Calculated properties

PW91 predicts that Mn3SnC (space group Pm-3m) has a calculated Eg of 0.00 eV. Experiment gives it a band gap of 0 eV (a metal, no gap).
PBE0 gives CuAu-ordered CuInSe2 (remark: doubtful: differences from other cells or methods may come from unequal k-meshes, smearings or other settings) a calculated Eg of 1.34 eV. As measured, CuInSe2 (phase not stated) has a band gap of 1.04 eV (direct, p-type).
PBEsol gives titanium niobium aluminum carbide (Ti3Nb3Al2C4) (space group P3m1, #156) (under biaxial strain of +1.5% in the (0001) plane) a calculated Eg of 0.00 eV.
PBEsol predicts that chalcopyrite AgInSe2 (space group I-42d) has a calculated Eg of 0.00 eV. In experiments on AgInSe2 (I-42d), the band gap is 1.24 eV (chalcopyrite).
WC predicts that ordered Sc0.8Ga0.2N (space group R-3m, #166) has a calculated Eg of 0.29 eV.
GW (G0W0@PBE) gives beta-CSi (under biaxial strain of -3% in the (111) plane) a calculated Eg of 2.02 eV. Measurements on unstrained CSi (3C, F-43m) find a band gap of 2.39 eV.
PBEsol predicts that tin zirconium oxide (SnZrO3) (space group R3m, #160) (under biaxial strain of -1% in the (0001) plane) has a calculated Eg of 2.68 eV.
PBEsol predicts that tantalum titanium carbide (Ta2TiC3) (space group P-3m1, #164) (under uniaxial strain of +3% in the [0001] direction, other dimensions fixed) has a calculated Eg of 0.00 eV.